Simulation summary

Compound	Space group	Functional	Volume [Å³/atom]	observed
ScTa₂O₆Br	Cmcm, no. 63	r2SCAN+rVV10	14.9	-
MoPt2-type VPt₂	Immm, no. 71	r²SCAN	14.4	volume 14.39 Å³/atom (diffraction)